{"compound": "In2 Se3 Zr1", "space_group": "P21/m, no. 11", "method": "r2SCAN+rVV10", "formation energy [eV/atom]": -0.96}
{"compound": "Ir1 Ni1 O6 Pt1 Rh1", "space_group": "R3, no. 146", "method": "r2SCAN+U with the gap of HSE06, with independent particles", "film's extinction coefficient k at 365 nm": 2.12, "film's refractive index n at 365 nm": 3.17}
{"compound": "α-MnTe", "measured": "MnTe (F-43m): Young's modulus = 34 GPa (film, nanoindentation on the)", "method": "r2SCAN+U", "shear modulus [GPa]": 23, "Young's modulus [GPa]": 61}
{"compound": "Bi2 O7 Ti2", "space_group": "Ima2, no. 46", "method": "r2SCAN+U", "formation energy [eV/atom]": -2.44}
{"compound": "K2GeH3", "space_group": "P3m1", "method": "r2SCAN, for the best-conducting or the mean polarisation", "photon energy at which transitions between bands give an ε2 of 1 for the best-conducting or the mean polarisation [eV]": 0.65, "energy of the lowest plasmon for the best-conducting or the mean polarisation [eV]": 1.70}
{"compound": "Be1 Cl12 Zr6", "space_group": "P-1, no. 2", "method": "r²SCAN", "shear modulus [GPa]": 14, "Young's modulus [GPa]": 34}
{"compound": "B4 C31 Si28", "space_group": "P-43m, no. 215", "method": "r²SCAN", "remark": "without LO-TO splitting", "highest zone-center phonon frequency [cm-1]": 1009}
{"compound": "Al1 B3 N4", "space_group": "P-43m, no. 215", "method": "HSE06", "net magnetic moment [μB/atom]": 0.00}